Calculated properties

We ran hybrid DFT (HSE06) on MgIn2SnAs4 (space group I-42m) (+0.5% biaxial strain in the (001) plane) and found that its theoretical band gap is 0.79 eV. We ran hybrid DFT (HSE06) on CaAl2S4 (space group I422) and found that its theoretical band gap is 4.69 eV. In experiments on CaAl2S4 (Fddd), the band gap is 4.63 eV (single crystal, 300 K, optical energy gap). We ran hybrid DFT (HSE06) on tetragonal Al2BP3 (space group I-4m2) (applied [001]–[110] shear of +4.5%) and found that its theoretical band gap is 1.54 eV. We ran hybrid DFT (HSE06) on full-Heusler SnFe2Ti (applied [001]–[110] shear of +5.4%) and found that its theoretical band gap is 1.30 eV. We ran hybrid DFT (HSE06) on TiCuAl6 (space group Fm-3m) and found that its theoretical band gap is 0.00 eV. We ran SCAN+rVV10 on Zr2RuZn (space group P4/mmm) and found that its theoretical band gap is 0.00 eV. When MgHgZnS3 (space group Imm2) is calculated with HISS+SOC, the theoretical band gap is 2.70 eV. When kesterite ZnAg2GeS4 (space group I-4) (constrained to the Ag2ZnSiS4 lattice) is calculated with hybrid DFT (HSE06), the theoretical band gap is 2.25 eV. As measured, unstrained ZnAg2GeS4 (tetragonal, I-42m) has a band gap of 2.5 eV.